| compound | space group | case | theory | remark | result | measured |
|---|---|---|---|---|---|---|
| triclinic NaAg3C4N4S4 | P1 | - | r2SCAN | doubtful: it includes the strain energy of another functional's geometry | E_form 0.02 eV atom⁻¹ | - |
| monoclinic Cu4HfGeO8 | C2/m | - | PBEsol | - | E_form -1.35 eV atom⁻¹ | - |
| Li2ScGaSe2Te2 | P1 | - | AM05 | doubtful | effective mass of electrons 0.77 m_0 | - |
| tetragonal RaCrS2 | P4/nmm | ↑↓↑↓ spin stacking of (110) planes | r2SCAN | - | cell volume per atom 25.5 Å³ per atom | - |
| rock salt tantalum nitride | - | under 7.5 GPa | OFR2 | - | cell volume per atom 10.4 Å³ per atom | TaN (P6/mmm) at ambient pressure: volume = 11.28 Å³/atom (diffraction) |
| rhombohedral Mn2InTaO6 | R3 | - | HISS | - | cell volume per atom 11.7 Å³ per atom | - |
| trigonal Sb2Au2Sn | P3m1 | - | HSE06 | doubtful: it includes the strain energy of another functional's geometry | E_form 0.09 eV atom⁻¹ | - |
| tetragonal MnFe3S4 | P-42m | - | rev-vdW-DF2+SOC | - | magnetization M 0.13 μB per atom | - |
| tetragonal Co3Mo2Al | P4/mmm | - | HSE06 | - | lowest zone-center optical phonon frequency (negative if imaginary) 122.0 1/cm | - |
| trigonal MgCd2F6 | P-31m | - | PBEsol | - | cell volume per atom 13.1 Å³ per atom | - |
| orthorhombic Sr4Ga3Si | Pmm2 | - | PBEsol | - | cell volume per atom 29.5 Å³ per atom | - |
| tetragonal FePt2Ni | P4/mmm | -1% [100] uniaxial strain | PBEsol | - | magnetization M 1.16 μB per atom | - |
| hexagonal NaNbS2 | P-6m2 | (0001) plane strained biaxially by -3%, remaining dimensions unchanged | B1WC | - | calculated direct gap Eg,dir 2.377 eV | - |
| monoclinic MgCd2Zn3Te6 | Cm | -1.5% equibiaxial strain in (010) | PET-OMat-S (machine-learned potential) | - | strain energy Es 3.158 meV/atom; average in-plane normal stress (+ tensile, − compressive) -1.047 GPa | - |
| tetragonal MoPtCo6 | P4/mmm | - | LDA (VWN) | - | DOS within ~0.2 eV of EF 1.215 states/eV per atom; spin polarization near the Fermi level -29.23 %; maximum local spin moment 1.289 Bohr magnetons | - |
| tetragonal NbMnPd6 | P4/mmm | - | MACE-MPA-0 (machine-learned potential) | - | second-order elastic constant C44 108.2 GPa; isotropic Poisson ratio (VRH) 0.292; polycrystalline P-wave velocity 5.284 km s⁻¹; vt (polycrystal) 2.863 km s⁻¹; Debye temperature ΘD from the average sound velocity 381.2 K | - |
| trigonal NaCuCdS2 | P3m1 | - | TASK | doubtful | harmonic mean of the directional hole effective masses 0.475 m_0 | - |
| orthorhombic C10H6N4O4 | Fmmm | under 1.5 GPa | rVV10 | without LO-TO splitting | maximum zone-center phonon frequency (no LO-TO splitting) 3135 1/cm | - |
| tetragonal Sc2NiGa | P4/mmm | - | MACE-MPA-0 (machine-learned potential) | - | second-order elastic constant C44 50.51 GPa; isotropic Poisson ratio (VRH) 0.286; polycrystalline P-wave velocity 5.187 km s⁻¹; vt (polycrystal) 2.838 km s⁻¹; Debye temperature ΘD from the average sound velocity 363.6 K | - |
| orthorhombic WIr2Co | Amm2 | - | r2SCAN | - | cell volume per atom 13.7 Å³ per atom | - |
| tetragonal CrRuPd6 | P4/mmm | - | PET-OMat-S (machine-learned potential) | - | bulk modulus K 129 GPa | - |
| triclinic C10H8Br2F2N2Pd | P-1 | - | HSE06 | - | calculated direct gap Eg,dir 3.788 eV | - |
| orthorhombic WSi2 (tungsten disilicide) | Pnma | (001) plane strained biaxially by +1.6%, remaining dimensions unchanged | r2SCAN+rVV10 | - | DOS within ~0.4 eV of EF 0.094 states/eV per atom | - |
| YPt2Ge2 | P4/nmm | at 12 GPa | HISS+SOC | - | calculated energy gap 0.00 eV | - |